formula; space group; system; functional; remark; result; expt.
Mg3MnO4; #65; -; PBEsol+U; -; largest local spin magnetic moment μ_spin 4.586 Bohr magnetons; -
HfS3; P21/m; Lu substituting for Hf, 1 in 8; HSE06+D3(BJ); -; "computed largest energy gap near the Fermi level 1.745 eV; computed energy separation between the highest filled and lowest empty states 0.000 eV"; undoped HfS3 (monoclinic P2_1/m, P21/m): band gap = 2.45 eV (single crystal, UV-VIS absorption)
ordered W0.5Mo0.5S1.5Se0.5; #10; ultrathin sheet, 2-layer; TM; doubtful; electron effective mass 0.62 m0; -
(100)-oriented RbKSc2As2O surface; #107; slab thickness = 8.7 Å; hybrid DFT (HSE06); -; computed smallest valence-to-conduction band gap at the same k-point 0.671 eV; -